Simulation summary

rhombohedral ZnCuSn2O6 (R3, #146) by rMS-RPBEl (remark: doubtful: it includes the strain energy of another functional's geometry) → formation energy per atom -1.12 eV atom⁻¹
CuAlS2 (P-4m2) by WC → formation energy per atom -0.90 eV atom⁻¹
rhombohedral CH6F6N3Sb (R-3m, #166) by rVV10 → theoretical lowest direct bandgap 2.230 eV
orthorhombic Pt5Cu7 (Cmmm, #65) by optB88-vdW → near-Fermi-level density of states (DOS, window half-width ≈ 0.4 eV) 0.609 states/eV per atom
rhombohedral ordered GaP0.5As0.5 (R-3m, #166) by GFN1-xTB (tight binding) → atomic volume 24.4 Å^3/atom
tetragonal Ag2NiAu (P4/mmm, #123), at 1.5 gigapascals by TPSS → theoretical bandgap 0.00 eV
hexagonal YRh2Zn3 (P6/mmm, #191) by PBEsol (remark: without LO-TO splitting) → highest-frequency Γ mode without LO–TO splitting 269 cm^-1
Y2BiC2 (I4/mmm) by r2SCAN → near-Fermi-level density of states (DOS, window half-width ≈ 0.2 eV) 0.297 states/eV per atom
trigonal Ni2CoAl3 (P3m1, #156) by HSE06 → theoretical bandgap 0.00 eV
tetragonal BaRu2SiP (I4mm, #107) by PBEsol → near-Fermi-level density of states (DOS, window half-width ≈ 0.2 eV) 0.401 states/eV per atom
orthorhombic MoRu2Al6 (Fmmm, #69), biaxially strained by +0.5% in the (001) plane by r2SCAN → near-Fermi-level density of states (DOS, window half-width ≈ 0.2 eV) 0.655 states/eV per atom, strain energy per atom 0.683 meV/atom, ⟨σ∥⟩ (tension positive) 1.448 GPa
orthorhombic ordered CdSn0.5Si0.5As2 (Ama2, #40) by r2SCAN → formation energy per atom -0.16 eV atom⁻¹
AlGa (R-3m), -1% biaxial strain in the (0001) plane by HSE06 → near-Fermi-level density of states (DOS, window half-width ≈ 0.2 eV) 0.335 states/eV per atom, Fermi velocity averaged over the Fermi surface 16.10 10⁵ m/s
brookite TiO2, applied [001]–[100] shear of +5.4% by rigid-ion Morse (force field) → strain energy per atom 11.40 meV/atom, shearing stress (τ) 6.224 GPa
CoPtCu5 (R3m) by r2SCAN → theoretical bandgap 0.00 eV
tetragonal La2Ir3GaSi4 (P-4m2, #115), at 1.5 gigapascals by r2SCAN → relative volume change -0.955 %
orthorhombic PbSiCSn (Pmm2, #25), in the GeSiCSn lattice by optB88-vdW → near-Fermi-level density of states (DOS, window half-width ≈ 0.2 eV) 0.215 states/eV per atom
tetragonal Fe4Pt5Ni (P4/mmm, #123), at 3 gigapascals by r2SCAN → net spin moment 1.54 Bohr magnetons per atom
orthorhombic Sc2NbSbO8 (Cmmm, #65) by SevenNet-0 (machine-learned potential) → Hill-averaged shear modulus GH 79.67 GPa, E_VRH 207.1 GPa, Poisson's ratio (Hill) 0.300, aggregate compressional wave velocity VP 7.580 km s⁻¹, speed of sound (shear waves, polycrystal) 4.052 km s⁻¹, Debye temperature ΘD from the average sound velocity 583.2 K
monoclinic LaSc6GaN8 (C2/m, #12) by PBEsol → atomic volume 11.9 Å^3/atom
chalcopyrite AgInSe2 (I-42d, #122) by LDA → atomic volume 27.2 Å^3/atom; vs experimental value: volume = 27.27 Å³/atom (diffraction)
Y5Cu4Ga (P4/mmm), at 1 GPa by PBEsol → near-Fermi-level density of states (DOS, window half-width ≈ 0.2 eV) 0.602 states/eV per atom
gamma-TeO2 (P212121), -1% uniaxial strain along [001] by SG4 → electron band mass 0.60 m0
monoclinic GeBiTe3 (P21/m, #11) by SCAN (remark: doubtful: it includes the strain energy of another functional's geometry) → formation energy per atom -0.05 eV atom⁻¹
rhombohedral Mg3Al2O6 (R3m, #160) by HSE06 → theoretical bandgap 5.42 eV
La2PdZnP2O2 (P-4m2) by LAK (remark: doubtful: it includes the strain energy of another functional's geometry) → formation energy per atom -2.05 eV atom⁻¹
RbRhS2 (R3m) by PBEsol (remark: doubtful) → total (electronic + ionic) dielectric constant 12.0
trigonal ordered Cs0.5K0.5Te0.5Se0.5 (P3m1, #156), in the CsRbTeSe lattice by MS1 → electron band mass 0.37 m0
trigonal ordered Hf0.75Zr0.25S1.25Se0.75 (P3m1, #156) by r2SCAN → theoretical bandgap 0.44 eV
trigonal Y2STeH2 (P-3m1, #164) by MS1 (remark: doubtful) → electron band mass 0.33 m0
rhombohedral Ba4Pd4Li3CdZn4 (R3m, #160) by HSE06 → theoretical bandgap 0.00 eV
orthorhombic TiGeSeTe3 (Cmc21, #36), in the ZrGeSeTe3 lattice by r²SCAN+D3(BJ) → theoretical lowest direct bandgap 0.551 eV